Computed values

When Nb3Si (Pm-3n) is measured, the Debye temperature is 310 K (A15). A15 Nb₃Si was studied in PET-OMat-S (machine-learned potential), where its longitudinal speed of sound in a polycrystal equals 5.758 km/s, its transverse speed of sound in a polycrystal equals 2.773 km/s and its elastic Debye temperature equals 362.0 K.
Within PBEsol, Co1 Ni1 Pd1 (No. 156) is found to have a longitudinal speed of sound in a polycrystal of 5.763 km/s, a transverse speed of sound in a polycrystal of 3.042 km/s and an elastic Debye temperature of 442.2 K.
In the lab, O1 Zn1 (P63mc) shows a longitudinal speed of sound of 6350 m/s. In the lab, O1 Zn1 (wurtzite, P63mc) shows a transverse speed of sound of 2945 m/s, or 2.945 km/s and a Debye temperature of 400 K (300 K). O1 Zn1 (No. 216) was studied in PBEsol, where its longitudinal speed of sound in a polycrystal equals 5.876 km/s, its transverse speed of sound in a polycrystal equals 2.610 km/s and its elastic Debye temperature equals 384.6 K.
Within MACE-MPA-0 (machine-learned potential), Ga1 In3 P2 Sb2 (No. 38) is found to have a longitudinal speed of sound in a polycrystal of 3.949 km/s, a transverse speed of sound in a polycrystal of 2.054 km/s and an elastic Debye temperature of 220.9 K.
Within PET-OMat-S (machine-learned potential), Sn3Si5Ge4 (P31m) is found to have a longitudinal speed of sound in a polycrystal of 5.048 km/s, a transverse speed of sound in a polycrystal of 2.993 km/s and an elastic Debye temperature of 336.2 K.
As1 Ga5 In1 Sb5 (No. 8) was studied in PET-OMat-S (machine-learned potential), where its longitudinal speed of sound in a polycrystal equals 3.860 km/s, its transverse speed of sound in a polycrystal equals 2.237 km/s and its elastic Debye temperature equals 238.0 K.
Experimentally, InN (P63mc) has a Debye temperature of 660 K (298 K). Within PBE, rock-salt InN (remark: doubtful) is found to have a longitudinal speed of sound in a polycrystal of 5.994 km/s, a transverse speed of sound in a polycrystal of 3.450 km/s and an elastic Debye temperature of 480.6 K.
Within PBEsol, Li3 Nb1 S2 Te2 (No. 35) is found to have a longitudinal speed of sound in a polycrystal of 2.426 km/s, a transverse speed of sound in a polycrystal of 1.310 km/s and an elastic Debye temperature of 139.1 K.
Ge2 N4 Sn1 (No. 11) was studied in r2SCAN, where its longitudinal speed of sound in a polycrystal equals 6.747 km/s, its transverse speed of sound in a polycrystal equals 3.311 km/s and its elastic Debye temperature equals 462.6 K.
Ba2 Nb1 O6 Ru1 (No. 225) was studied in r2SCAN, where its longitudinal speed of sound in a polycrystal equals 6.328 km/s, its transverse speed of sound in a polycrystal equals 3.289 km/s and its elastic Debye temperature equals 462.6 K.
Within PBEsol, C1 Ge3 Si4 (No. 215) is found to have a longitudinal speed of sound in a polycrystal of 6.853 km/s, a transverse speed of sound in a polycrystal of 4.041 km/s and an elastic Debye temperature of 509.4 K.
When AlN (P63mc) is measured, the longitudinal speed of sound is 10400 m/s (single crystal, thickness extensional mode), the transverse speed of sound is 6.27 km/s (ceramic, hot pressed, 1% porosity) and the Debye temperature is 1150 K (298 K). Within PBE, 3C-AlN is found to have a longitudinal speed of sound in a polycrystal of 10.49 km/s, a transverse speed of sound in a polycrystal of 6.102 km/s and an elastic Debye temperature of 914.3 K.
Within MACE-MPA-0 (machine-learned potential), C5 Ge1 Si3 Sn1 (No. 20) is found to have a longitudinal speed of sound in a polycrystal of 8.378 km/s, a transverse speed of sound in a polycrystal of 4.883 km/s and an elastic Debye temperature of 705.5 K.
Be1 Co1 Ge1 Ni1 (No. 216) was studied in MACE-MPA-0 (machine-learned potential), where its longitudinal speed of sound in a polycrystal equals 6.017 km/s, its transverse speed of sound in a polycrystal equals 2.880 km/s and its elastic Debye temperature equals 440.8 K.
Within GFN1-xTB (tight binding), Ge1 Si10 Sn1 (No. 8) is found to have a longitudinal speed of sound in a polycrystal of 6.948 km/s, a transverse speed of sound in a polycrystal of 3.847 km/s and an elastic Debye temperature of 449.8 K.
Within PBEsol, Ga4 Ge1 Li4 Si3 (No. 215) is found to have a longitudinal speed of sound in a polycrystal of 5.680 km/s, a transverse speed of sound in a polycrystal of 3.439 km/s and an elastic Debye temperature of 440.2 K.
Within PBE, C1 Ca3 O1 (No. 221) is found to have a longitudinal speed of sound in a polycrystal of 7.051 km/s, a transverse speed of sound in a polycrystal of 4.381 km/s and an elastic Debye temperature of 542.9 K.
As3 Ca2 Mg4 N1 (No. 8) was studied in PBE, where its longitudinal speed of sound in a polycrystal equals 5.237 km/s, its transverse speed of sound in a polycrystal equals 3.071 km/s and its elastic Debye temperature equals 364.8 K.
AlIn5P5As (P1) was studied in PET-OMAD-S (machine-learned potential), where its longitudinal speed of sound in a polycrystal equals 4.774 km/s, its transverse speed of sound in a polycrystal equals 2.563 km/s and its elastic Debye temperature equals 291.7 K.
As measured, ScN (Fm-3m) has a Debye temperature of 721 K. rock-salt ScN (Fm-3m) was studied in PBE, where its longitudinal speed of sound in a polycrystal equals 9.753 km/s, its transverse speed of sound in a polycrystal equals 6.033 km/s and its elastic Debye temperature equals 878.2 K.
Within PET-MAD-S 1.6 (machine-learned potential), Sn2GeSi21 (Cmm2) is found to have a longitudinal speed of sound in a polycrystal of 6.810 km/s, a transverse speed of sound in a polycrystal of 3.780 km/s and an elastic Debye temperature of 443.7 K.
Co1 Cu2 (No. 139) was studied in PBEsol, where its longitudinal speed of sound in a polycrystal equals 5.435 km/s, its transverse speed of sound in a polycrystal equals 2.666 km/s and its elastic Debye temperature equals 400.5 K.
Al2 Nb1 O8 Ta1 (No. 8) was studied in PBEsol, where its longitudinal speed of sound in a polycrystal equals 7.431 km/s, its transverse speed of sound in a polycrystal equals 3.861 km/s and its elastic Debye temperature equals 565.6 K.
cubic CsHgCl3 (Pm-3m) was studied in PET-MAD-S 1.6 (machine-learned potential), where its longitudinal speed of sound in a polycrystal equals 3.214 km/s, its transverse speed of sound in a polycrystal equals 1.694 km/s and its elastic Debye temperature equals 181.0 K.
Within r2SCAN, Al2 As2 Ga1 In1 Sb2 (No. 6) is found to have a longitudinal speed of sound in a polycrystal of 4.576 km/s, a transverse speed of sound in a polycrystal of 2.590 km/s and an elastic Debye temperature of 284.2 K.
B3 Ga1 P1 Sb3 (No. 160) was studied in MACE-MPA-0 (machine-learned potential), where its longitudinal speed of sound in a polycrystal equals 5.122 km/s, its transverse speed of sound in a polycrystal equals 2.546 km/s and its elastic Debye temperature equals 320.3 K.
Al4 As1 N1 P2 (No. 6) was studied in PET-OMat-S (machine-learned potential), where its longitudinal speed of sound in a polycrystal equals 7.129 km/s, its transverse speed of sound in a polycrystal equals 3.989 km/s and its elastic Debye temperature equals 500.2 K.
Within MACE-MPA-0 (machine-learned potential), Ge1 N8 Si4 Sn1 (No. 6) is found to have a longitudinal speed of sound in a polycrystal of 8.128 km/s, a transverse speed of sound in a polycrystal of 4.402 km/s and an elastic Debye temperature of 641.5 K.
Measurements on Si (Fd-3m) find a longitudinal speed of sound of 9 km/s (anisotropic), a transverse speed of sound of 5.32 km/s (298 K, quasi-isotropic) and a Debye temperature of 645 K (compiled low-temperature limit). Si was studied in GFN1-xTB (tight binding), where its longitudinal speed of sound in a polycrystal equals 8.319 km/s, its transverse speed of sound in a polycrystal equals 4.712 km/s and its elastic Debye temperature equals 556.8 K.
Within PBE, As1 O8 P1 Y2 (No. 119) is found to have a longitudinal speed of sound in a polycrystal of 6.731 km/s, a transverse speed of sound in a polycrystal of 3.532 km/s and an elastic Debye temperature of 501.2 K.
In the lab, GaAs (F-43m) shows a longitudinal speed of sound of 5.12 km/s, a transverse speed of sound of 3.35 km/s (single crystal, 300 K, piezoelectrically active shear mode) and a Debye temperature of 344 K (cubic). zinc-blende GaAs (F-43m) was studied in PBEsol+D3, where its longitudinal speed of sound in a polycrystal equals 4.952 km/s, its transverse speed of sound in a polycrystal equals 2.811 km/s and its elastic Debye temperature equals 328.9 K.
Experimentally, Al1 Sb1 (F-43m) has a longitudinal speed of sound of 4.85 km/s (298 K), a transverse speed of sound of 2.84 km/s and a Debye temperature of 292 K (zincblende, 300 K). Al1 Sb1 was studied in LDA, where its longitudinal speed of sound in a polycrystal equals 4.760 km/s, its transverse speed of sound in a polycrystal equals 2.671 km/s and its elastic Debye temperature equals 288.7 K.